| Crystal | Symmetry | Case | measured | Theory | Remark | Result |
|---|---|---|---|---|---|---|
| Y2PtZn | P4/mmm | - | - | HISS | - | elastic constant C13 59.18 GPa; elastic constant C33 133.6 GPa; elastic constant C44 41.81 GPa; ν_VRH 0.287; polycrystalline longitudinal sound velocity 4.180 km s⁻¹; vt (polycrystal) 2.285 km s⁻¹ |
| CoPt2Al2 | Imm2 | - | - | mBEEF | - | theoretical band-gap energy 0.00 eV |
| CsKLiSb | P2_1/m | on the lattice of CsRbLiSb | - | DD-r2SCANH | - | theoretical band-gap energy 1.97 eV |
| H-type La2Si2O7 | P-1 | -0.75% uniaxial strain along [010] | La2Si2O7 (P-1): a = 6.811, b = 6.866, c = 12.502 Å (single crystal, single-crystal diffraction, on the paper's own axes); unstrained La2Si2O7 (monoclinic, P21/c): density 4.85 g/cm³ | r²SCAN | - | lattice constant a 6.827 Å; lattice parameter b 6.823 Å; unit cell dimension c 12.54 Å; mass density 5.117 g cm⁻³; ⟨dNN⟩ 1.764 Å; shortest center-to-vertex distance in the Si coordination polyhedron 1.598 Å |
| KTlCl4 | I41/a | - | - | evGW@r2SCAN | - | theoretical Eg (direct) 6.077 eV |
| Sr2CrTaO6 | P4/mcc | - | - | r²SCAN | not the ground state | mass density 6.762 g cm⁻³; ⟨dNN⟩ 2.111 Å; lattice constant a 5.553 Å; unit cell dimension c 8.031 Å |
| CoRhAl6 | R3m | - | - | PBEsol+DMFT | - | theoretical band-gap energy 0.00 eV |
| Rb2PdPtO4 | Amm2 | +2.4% biaxial strain in the (100) plane, other dimensions held | - | SevenNet-0 (machine-learned potential) | - | strain energy Es 4.397 meV per atom; mean in-plane stress (negative in compression) 1.202 GPa |
| CsSr2BiO5 | Immm | - | - | HSE | doubtful | orientationally averaged effective hole mass (harmonic average) 1.831 mₑ |
| Sr2MnReO6 | Fm-3m | at 16 GPa | Sr2MnReO6 (double perovskite, P21/c) at ambient pressure: saturation moment per atom 0.28 μB (4.2 K, at 5 T) | LAK | - | magnetization M 0.25 μB per atom |
| Pb2Hf7O16 | R-3 | - | - | SevenNet-0 (machine-learned potential) | - | ΔEf -3.19 eV/atom |
| Mg2CdZn2Se5 | I-4m2 | - | - | optB88-vdW | - | orientationally averaged effective hole mass (harmonic average) 0.385 mₑ |
| wolframite-type ScTaO4 | - | -1.2% uniaxial strain along [010] | - | GW (G0W0 from HSE06) | - | theoretical Eg (direct) 6.500 eV |
| LaFe3Ge2 | P6_3/mmc | no spin | - | vdW-DF2 | - | average volume per atom 17.6 Å³/atom |
| IrCo3Ag | R3m | - | - | r²SCAN | - | lattice constant a 2.656 Å; unit cell dimension c 32.17 Å; mass density 12.08 g cm⁻³; ⟨dNN⟩ 2.530 Å |
| N-Nb2O5 | C2/m | -1% biaxial strain in the (001) plane | unstrained Nb2O5 (phase not stated): electron mass 3 m_e (density-of-states) | HSE | - | conduction-band effective mass 0.69 mₑ |
| PuPt2 | Fd-3m | - | - | HSE | doubtful: the average over energy may be far from the value at the Fermi level itself, and can even change the other way | D(E) averaged from about 0.2 eV below to about 0.2 eV above EF 0.778 states/eV per atom |
| BaAuSeF | P4/nmm | - | - | GGA-PBEsol | - | lowest optical-branch frequency at the BZ center (negative for an imaginary mode) -56.60 cm^-1 |
| Ni8FeCo | Cmmm | on the lattice of Rh8FeCo | - | r²SCAN | - | magnetization M 1.13 μB per atom |
| HgSnGaF6 | P3 | - | - | rev-vdW-DF2 | - | average volume per atom 14.6 Å³/atom |
| InGaB2N4 | P3m1 | - | - | HSE | - | mass density 5.786 g cm⁻³; ⟨dNN⟩ 1.693 Å; lattice constant a 2.951 Å; unit cell dimension c 9.975 Å; mean bond length between the Ga site and its 4 nearest neighbours 1.874 Å |
| GaAs5 | Cc | at 4 GPa | - | rev-vdW-DF2 | - | average volume per atom 20.1 Å³/atom |
| Mg4S2I3Br | Cm | - | - | r2SCAN+D3(BJ) | - | theoretical Eg (direct) 3.050 eV |
| LuPo | R-3m | - | - | r²SCAN | - | D(E) averaged from about 0.4 eV below to about 0.4 eV above EF 0.575 states/eV per atom; maximum zone-centre vibrational frequency of the computational cell 119.6 cm^-1 |